Simulation summary

formula  space group  case  expt.  method  remark  maximum zone-center phonon frequency (no LO-TO splitting) [cm⁻¹]
CdBe3S3Se  Amm2  -  -  PET-MAD-S 1.6 (machine-learned potential)  without LO-TO splitting  580
H3Se2  P1, triclinic  -  -  r2SCAN+D3(BJ)  without LO-TO splitting  2406
Ag5TiMg4  P4/mmm, tetragonal  -  -  PET-OMat-S (machine-learned potential)  doubtful: it relaxed to a cell whose proportions differ from the given one's by over 8%; without LO-TO splitting  227
Al5Pt3Ti  Imm2, orthorhombic  -  -  PET-OMAD-S (machine-learned potential)  without LO-TO splitting  317
Cu3V  Pm-3m, cubic  -  -  PBEsol  without LO-TO splitting  258
Y2CoCu  P4/mmm  -  -  SevenNet-l3i5 (machine-learned potential)  not the ground state; without LO-TO splitting  171
Sb5Se2  I4/mmm, tetragonal  -  -  r2SCAN+D3(BJ)  without LO-TO splitting  169
Y6Ga3O2  I4/mmm  -  -  SevenNet-l3i5 (machine-learned potential)  without LO-TO splitting  320
Al9Ag2Cu4  C2/m, monoclinic  -  -  EAM (force field)  without LO-TO splitting  292
RuCrTa2  P4/mmm, tetragonal  -  -  PBEsol  without LO-TO splitting  293
CuRh2Zr  I4/mmm, tetragonal  -  -  SevenNet-0 (machine-learned potential)  without LO-TO splitting  166
BiCdIn3  P21/m, monoclinic  -  -  MACE-MPA-0 (machine-learned potential)  doubtful; without LO-TO splitting  95
Al3Pd2Y  P6/mmm, hexagonal  -  -  PBEsol  without LO-TO splitting  462
CdTl2SiS4  I-42m, tetragonal  -  -  PBEsol  without LO-TO splitting  485
AlInO2  Cm, monoclinic  -  -  MACE-MPA-0 (machine-learned potential)  without LO-TO splitting  844
CoAg2Cu2  I4/mmm  -  -  PET-OMat-S (machine-learned potential)  without LO-TO splitting  235
CuCo3LuC  P6/mmm, hexagonal  -  -  MACE-MPA-0 (machine-learned potential)  without LO-TO splitting  557
rhombohedral S  R-3  at 0.5 GPa  S (R-3) at ambient pressure: highest zone-centre phonon = 471 cm⁻¹ (183 K, Raman)  LDA  without LO-TO splitting  423
V2MnGa  Ama2  -  -  MACE-MPA-0 (machine-learned potential)  without LO-TO splitting  201
Ru3Cu7  Cm  -  -  SevenNet-l3i5 (machine-learned potential)  without LO-TO splitting  237
Zr2BAs  Cmcm, orthorhombic  -  -  PET-OMat-S (machine-learned potential)  without LO-TO splitting  424
Mg2PbCl6  P-31m, trigonal  -  -  PBEsol  without LO-TO splitting  288
AlIn2PSb2  F222, orthorhombic  -  -  PET-OMAD-S (machine-learned potential)  without LO-TO splitting  259
4H-ZnS  -  P63mc symmetry prior to optimization  ZnS (F-43m): highest zone-centre phonon = 277 cm⁻¹ (Raman scattering at room temperature)  r2SCAN  without LO-TO splitting  340